First-principles data

Compound, Symmetry, Case, Theory, Remark, Result, experiment
cubic Ti3Sn, "Pm-3m, cubic", +1.6% biaxial strain in the (001) plane, DFT (r2SCAN), -, average band velocity magnitude at EF 1.856 10⁵ m/s; strain energy 2.703 meV atom⁻¹; mean biaxial stress (tension positive) 1.271 GPa, -
monoclinic ordered Cs2Mg0.5Cd0.5Sn, "C2/m, monoclinic", C2/m order with 33% unlike pairs, PBEsol+D3(BJ), doubtful: it includes the strain energy of another functional's geometry, formation energy -0.27 eV per atom, -
monoclinic ordered CrAl0.5In0.5Se3, "Cm, monoclinic", spins ferromagnetic, rev-vdW-DF2, -, cell volume per atom 23.0 Å3/atom, -
beta-GaS, "P63/mmc, hexagonal", -, PET-MAD-S 1.6+D3(BJ) (machine-learned potential), -, cell volume per atom 21.3 Å3/atom, volume = 21.57 Å³/atom (diffraction)
hexagonal RbTiBr3, "P63/mmc, hexagonal", -2.4% biaxial strain in the (11-20) plane, OFR2, "doubtful: the k-mesh, or the interpolation on it, may be too coarse", magnetic moment per atom 0.28 μB/atom, -
BaSbAs, P21/m, -0.5% uniaxial strain along [001], DFT (r2SCAN), -, cell volume per atom 32.8 Å3/atom, -
HfFeNi6, P4/mmm, +1% uniaxial strain along [001], DFT (r2SCAN), -, magnetic moment per atom 0.65 μB/atom, -
orthorhombic Fe14AlGe, "Cmmm, orthorhombic", -, DFT (r2SCAN), -, magnetic moment per atom 2.26 μB/atom, -
Mg4Pd3Cu, Cmcm, -, optPBE-vdW, -, mean density of states in a window of roughly ±0.4 eV centred on EF 0.351 states/eV per atom, -
trigonal NbSnS3Se, "P3m1, trigonal", -, vdW-DF, -, mean density of states in a window of roughly ±0.2 eV centred on EF 0.402 states/eV per atom, -
dolomite (CaMgC2O6), -, -, r2SCAN+D3(BJ), -, cell volume per atom 10.5 Å3/atom, volume = 10.67 Å³/atom (diffraction)
LuHI2, P63/mmc, -, PET-OMat-S+D3(BJ) (machine-learned potential), without LO-TO splitting, ω_max(Γ) 927 cm^-1, -
tetragonal Ba3NaMg4, "P4/mmm, tetragonal", on the lattice of Ba3SrMg4, DFT-PBEsol, -, mean density of states in a window of roughly ±0.2 eV centred on EF 0.901 states/eV per atom, -
tetragonal Ba2TiSnO6, "P4/mmm, tetragonal", -, WC, -, cell volume per atom 13.5 Å3/atom, -
Mg2MnWO6, P21/c, spins alternating (001) planes, hybrid DFT (HSE06), -, magnetic moment per atom 0.00 μB/atom, -
Y4Si5Ge3, C2, -, DFT (r2SCAN), -, mean distance d_avg of the 3 nearest atoms from the Ge site 2.455 Å, -
monoclinic C13H10N4Te5, "C2, monoclinic", -0.75% biaxial strain in the (010) plane, RS-DDH, -, theoretical minimum direct energy gap 2.595 eV, -
tetragonal NaZnBiSb, "I4/mmm, tetragonal", -, DFT (LDA), doubtful: it relaxed to a cell whose proportions differ from the given one's by over 8%, mean density of states in a window of roughly ±0.2 eV centred on EF 0.475 states/eV per atom, -
TiRh2Al5, P2/m, -, DFT (r2SCAN), -, cell volume per atom 14.6 Å3/atom, -
monoclinic Cr2P2O7, "P21/c, monoclinic", -, PET-OMat-S (machine-learned potential), -, softest optical mode frequency at q = 0 (negative if unstable) 31.78 cm^-1, -
InAl3AsSb3, P3m1, -, SCAN, -, directionally averaged hole effective mass (harmonic mean) 0.171 m_e, -
GaAlAs2, P63mc, -, r2SCAN+D3(BJ), -, cell volume per atom 21.8 Å3/atom, -
tetragonal SrZrO3, -, at 6 GPa, rigid-ion Morse (force field), -, cell volume per atom 13.6 Å3/atom, SrZrO3 (Pnma) at ambient pressure: volume = 13.79 Å³/atom (diffraction)
rhombohedral Zr4Ir2Co, "R-3m, rhombohedral", -, DFT-PBEsol, -, cell volume per atom 18.7 Å3/atom, -